{"compound": "LaV2Al20", "space_group": "Fd-3m", "method": "r2SCAN0", "volume [Å³ per atom]": 16.4, "measured": "volume = 16.99 Å³/atom (diffraction)"}
{"compound": "InNbO₄", "space_group": "P2/c", "method": "PBE+D3", "elastic constant C33 [GPa]": 269, "elastic constant C44 [GPa]": 65.2, "elastic constant C66 [GPa]": 52.9}
{"compound": "HoB2", "space_group": "P6/mmm", "method": "DFT (PBE)", "energy of formation [eV per atom]": -0.60}
{"compound": "NaCl-type YbS", "method": "r2SCAN0", "elastic constant C33 [GPa]": 152, "elastic constant C44 [GPa]": 37.8, "elastic constant C66 [GPa]": 37.8}
{"compound": "Cd₁₂Ge₁₇B₈O₅₈", "space_group": "P-4", "method": "rVV10", "energy of formation [eV per atom]": -1.79}
{"compound": "trirutile-type MgTa₂O₆", "method": "revPBE+D3", "volume [Å³ per atom]": 11.5, "measured": "volume = 11.38 Å³/atom (diffraction)"}
{"compound": "CeN", "space_group": "Fm-3m", "method": "PBE0", "lattice constant a [Å]": 5.190, "measured": "a = 5.01 Å (NaCl type, structure type probable)"}
{"compound": "Tl₂Cd₂(SO₄)₃", "space_group": "P2₁3", "method": "PBE0", "computed band gap [eV]": 6.78}
{"compound": "AgI", "space_group": "F-43m", "method": "DFT (PBEsol)", "static permittivity": 7.2, "measured": "static permittivity = 10 (sphalerite)"}
{"compound": "MAX-phase V₂GeC", "method": "r2SCAN, Reuss's bound at 300 K", "bulk modulus [GPa]": 188, "measured": "bulk modulus = 165 GPa (MAX phase)"}
{"compound": "NaMnF3", "space_group": "Pnma", "method": "r2SCAN meta-GGA", "cohesive energy [eV per atom]": 4.32}
{"compound": "Be₄Si₂O₇(OH)₂", "space_group": "Cmc2₁", "method": "DFT-LDA", "energy of formation [eV per atom]": -2.79}
{"compound": "rhombohedral CrBr₃", "method": "PBE+U", "net moment [μB per atom]": 0.75, "measured": "saturation moment per atom = 0.75 μB (extrapolated to 0 K)"}
{"compound": "rutile ZnF₂", "system": "at the r2SCAN geometry", "method": "RPA", "bulk modulus [GPa]": 111, "measured": "bulk modulus = 105 GPa"}
{"compound": "AlI₃", "space_group": "P2₁/c", "method": "revTPSS", "remark": "it relaxed far from the starting structure", "energy of formation [eV per atom]": -0.67, "measured": "formation enthalpy = -303 kJ/mol (at 298 K)"}
{"compound": "cubic CsPbCl₃", "space_group": "Pm-3m", "method": "r2SCAN0", "computed band gap [eV]": 3.67}